Experimentally, LaB6 (Pm-3m) has a bulk modulus of 163.2 GPa (single crystal, 300 K, from measured elastic constants, sound velocity). With vdW-DF-cx, we obtain for lanthanum hexaboride (LaB6) (Pm-3m, cubic) a bulk modulus B of 177 GPa.
In experiments on Tb (P63/mmc), the bulk modulus is 39.9 GPa (α, hcp, isothermal). With PBE, we obtain for hcp terbium metal a bulk modulus B of 38 GPa.
In experiments on Sb2Te3 (R-3m), the bulk modulus is 36.1 GPa (alpha, rhombohedral, powder, equation of state from earlier experiments). Calculations on alpha-antimony(III) telluride with PBE+D3 yield a bulk modulus B of 39 GPa.
Measurements on Lu (P63/mmc) find a bulk modulus of 47.6 GPa (CRC handbook value). With PBE0, we obtain for Lu (P63/mmc) a bulk modulus B of 49 GPa.
Experimentally, Ho (P63/mmc) has a bulk modulus of 39.7 GPa (measurement temperature between 1 and 300 K). Calculations on hcp holmium with OFR2 yield a bulk modulus B of 45 GPa.
With r²SCANh, we obtain for orthorhombic beryllium silicon nitride (Pna21, orthorhombic) a bulk modulus B of 241 GPa.
As measured, CoAl (Pm-3m) has a bulk modulus of 162 GPa. Calculations on B2 CoAl (Pm-3m) with revTPSS yield a bulk modulus B of 199 GPa.
Experiment gives ZnS (F-43m) a bulk modulus of 77.1 GPa. Calculations on zinc-blende ZnS with OFR2 yield a bulk modulus B of 78 GPa.
As measured, ScB2 (P6/mmm) has a bulk modulus of 196 GPa (powder, high-pressure X-ray diffraction). Calculations on AlB2-type scandium diboride with rev-vdW-DF2 yield a bulk modulus B of 195 GPa.
Calculations on LTB (Li2B4O7) (I41cd, tetragonal) with vdW-DF2 yield a bulk modulus B of 42 GPa.
When Mg (P63/mmc) is measured, the bulk modulus is 35.4 GPa (isothermal). Calculations on hcp magnesium metal with PBE0 yield a bulk modulus B of 38 GPa.
With r²SCAN+rVV10, we obtain for infinite-layer LaNiO2 a bulk modulus B of 165 GPa.